Simulation summary

Compound	Space group	System	Theory	Remark	Volume per atom [Å³ per atom]	experimental value
orthorhombic HfZr₂TaSi₄	Pmmm	-	PBEsol	-	16.9	-
rhombohedral ordered ScIn₀.₅Ga₀.₅O₃	R3	[1-100] axis strained uniaxially by +1.5%	PBEsol	-	11.4	-
tetragonal EuCo₂Si₂	I4/mmm	(001)-plane biaxial strain: -2%	PBE	-	15.1	-
trigonal sulfur	P3₂21	-	PET-OMAD-S+D3(BJ) (machine-learned potential)	doubtful: it relaxed to a cell whose proportions differ from the given one's by over 8%	20.3	S (Fddd): volume 25.52 Å³/atom (diffraction)
orthorhombic ZrNbN₂	Pmm2	-	PBEsol	-	11.3	-
rhombohedral Cd₆S₄TeSe	R3	-	PBEsol	-	26.5	-
Pb3HfNb2O9	Cmmm	-1.2% biaxial strain in the (001) plane	SevenNet-0 (machine-learned potential)	-	13.8	-
monoclinic ordered CuCl₀.₂₅I₀.₇₅	Cm	pressure: 1 GPa	PET-OMat-S+D3(BJ) (machine-learned potential)	-	24.0	-
TiGe	P63/mmc	-	PBEsol	-	20.9	-
rhombohedral PbSnCl₄	R-3m	-	LDA	-	27.3	-
rhombohedral GePbCSn	R3m	-	rev-vdW-DF2	-	24.2	-
rhombohedral ordered Hf₁.₅Zr₀.₅Mo₀.₅W₀.₅N₃	R3	(0001)-plane biaxial strain: +2.4%	MACE-MPA-0 (machine-learned potential)	-	11.9	-
tetragonal ordered KTa₀.₅Nb₀.₅O₃	P4/mmm	-	SevenNet-l3i5 (machine-learned potential)	-	13.2	-
trigonal Ba₂TiNbO₆	P-3m1	-	SevenNet-0 (machine-learned potential)	-	16.0	-
orthorhombic ordered Hf₀.₅Zr₀.₅N	Pmma	(010)-plane biaxial strain: -2.4%	PET-MAD-S 1.6 (machine-learned potential)	-	11.3	-
trigonal Te₂MoO₉	P-3m1	pressure: 10 GPa	PBE	-	13.2	-
tetragonal ordered Sn₀.₅Si₀.₅O₂	I-4	(110)-plane biaxial strain: -0.5%	PBEsol	-	17.8	-
hexagonal ReRu₉	P-6m2	(0001)-plane biaxial strain: -0.5%	MACE-MPA-0 (machine-learned potential)	-	13.9	-
cubic AgNi₂Al	F-43m	-	LAK	-	13.5	-
tetragonal ordered Hf₀.₅Zr₀.₅O₂	P-42₁m	-	r²SCAN	-	12.7	-
monoclinic Ba₂SrTi₃O₉	Pm	-	rigid-ion Morse (force field)	doubtful	12.6	-
Co4Ag5Sn3	P3m1	-	PBEsol	-	15.6	-
trigonal ordered W₀.₃₇₅Mo₀.₆₂₅N	P3m1	-	PET-OMat-S (machine-learned potential)	-	10.2	-
SnSi2O6	C2	-	PBE	-	14.9	-